[r2SCAN+U shifted to the HSE06 gap] KUTiO5 (space group C2/c): refractive index at long wavelengths = 1.91, electronic permittivity = 3.66, refractive index at 589 nm = 1.96, birefringence at long wavelengths = 0.063, birefringence at 589 nm = 0.068, Abbe number = 30
[r2SCAN+rVV10] triclinic C16H20N10O8Zn (space group P-1): electron mass (along a) = 16 m_e
[r²SCAN] triclinic K2Mg(H2P2O7)2·2H2O (space group P-1): mean Bader basin volume (K) = 20.9 Å³, mean Bader basin volume (Mg) = 4.6 Å³, mean Bader basin volume (H) = 1.5 Å³, mean Bader basin volume (P) = 2.9 Å³, mean Bader basin volume (O) = 17.4 Å³
[r²SCAN] tetragonal AlCu4La2Si3 (space group P-4m2): mean Bader basin volume (La) = 20.8 Å³, mean Bader basin volume (Cu) = 16.3 Å³, mean Bader basin volume (Al) = 10.4 Å³, mean Bader basin volume (Si) = 18.7 Å³
[r²SCAN] cubic Zn2AgMn (space group Fm-3m): magnetic moment = 0.99 μB/atom
[r²SCAN] monoclinic AuTeO4 (space group P21/c): resistivity times mean free path along worst axis = 317 ×10⁻¹⁶ Ω m²
[r²SCAN] monoclinic Ni2Sr (space group C2/m): elastic constant (C11) = 97.8 GPa, elastic constant (C12) = 39.3 GPa, elastic constant (C13) = 50.0 GPa, elastic constant (C22) = 157 GPa, elastic constant (C23) = 40.4 GPa, elastic constant (C33) = 106 GPa
[r²SCAN] LiPrHf2N4 (space group Cmcm): electron mass (along a) = 0.25 m_e, electron mass (along c) = 0.48 m_e, electron mass (along b) = 0.60 m_e
[r²SCAN] rhombohedral Rh3NiSc2 (space group R-3m): interband ε2 (3 eV) = 12, interband ε2 (5 eV) = 9.0
[r²SCAN] cubic Rh7Ho4Ge6 (space group Im-3m): unscreened plasma energy of free electrons = 2.84 eV, lowest plasmon = 17.01 eV, sunlight absorbed by an opaque piece = 47 %, daylight through a 10 nm film = 19 %, mean interband ε2 from 800 to 2500 nm = 24
[r2SCAN+U] monoclinic Pu2NaRbI8 (space group P2/m): other spins edge below the valence band top = 0.34 eV, other spins edge above the conduction band bottom = 1.75 eV
[r²SCAN] Am4Se7S (space group P1): nearest neighbours (Se–Se) = 2.52 Å, nearest neighbours (Am–S) = 2.89 Å, nearest neighbours (Am–Se) = 2.94 Å
[r²SCAN] orthorhombic IrErGe2 (space group Immm): volume = 18.6 Å³/atom [experiment: volume = 18.43 Å³/atom (diffraction)]
[r2SCAN shifted to the HSE06 gap] monoclinic La4N2Se2S (space group C2/m): theoretical onset above band gap = 0.57 eV, onset of direct absorption at 10 per μm = 3.50 eV, direct absorption at 589 nm = 0.55 per μm, efficiency of an ideal solar cell 0.5 μm thick by direct absorption = 15.1 %
[r2SCAN+rVV10] trigonal K2PtS6H6 (space group P-3): electron density of states mass = 2.9 m_e, effective density of conduction states at 300 K = 1.2e+20 per cm³, distance to the next conduction band = 0.37 eV, hole mass = 9.1 m_e, hole density of states mass = 16 m_e, effective density of valence states at 300 K = 1.7e+21 per cm³
[r²SCAN] PbLa2S4 (space group I-42d): electron mass (in the ab plane) = 1.0 m_e, electron mass (along c) = 0.42 m_e